Calculations on GaScInN3 in No. 44 with PBE0 yield a computed minimum direct band gap of 3.295 eV.

Calculations on Ga6N5As in No. 157 with GGA-PBEsol yield a lowest optical-branch frequency at the BZ center (negative for an imaginary mode) of 110.5 1/cm.

With rVV10, we obtain for 3R-MoS2 in No. 160 (+2% strain along [1-100], no Poisson relaxation) (remark: without LO-TO splitting) a maximum zone-center phonon frequency (no LO-TO splitting) of 435 1/cm. As measured, unstrained MoS2 (P63/mmc) has a highest zone-centre phonon of 470 cm⁻¹ (300 K, infrared reflectivity).

With r²SCAN, we obtain for Ti2S3 in No. 12 (constrained to the Sc2S3 lattice) a density of electronic states g(E) within roughly 0.2 eV on either side of the Fermi level of 0.509 states/eV per atom, a spin polarization near the Fermi level of 87.19 % and a largest on-site spin moment of 1.106 Bohr magnetons.

With HSE, we obtain for La6MoO12 in No. 148 an enthalpy of formation of -3.3 eV atom⁻¹.

With rMS-RPBEl, we obtain for Hf4PtAg in No. 123 a computed VBM–CBM gap of 0.0 eV.

Calculations on Al4GeO8 in C2/m (-1% uniaxial strain along [100]) with r²SCAN yield an average volume per atom of 10 Å3/atom.

With rev-vdW-DF2, we obtain for PtPdTe3S in No. 156 an average volume per atom of 24 Å3/atom.

Calculations on CdHg2SeTe2 in No. 119 with PET-OMAD-S (machine-learned potential) yield an average volume per atom of 33 Å3/atom.

Calculations on Mg3Hg2ZnTe6 in P3m1 with TPSS yield a computed VBM–CBM gap of 0.4 eV.

Calculations on half-Heusler TiPtGe in F-43m (+1.5% uniaxial strain along [110], other dimensions held) with GGA-PBEsol yield a strain energy of 3.174 meV/atom and an applied uniaxial stress (σ > 0 for tension) of 3.884 GPa.

Calculations on InGaAlP3 in No. 156 with HSE yield a computed minimum direct band gap of 1.990 eV.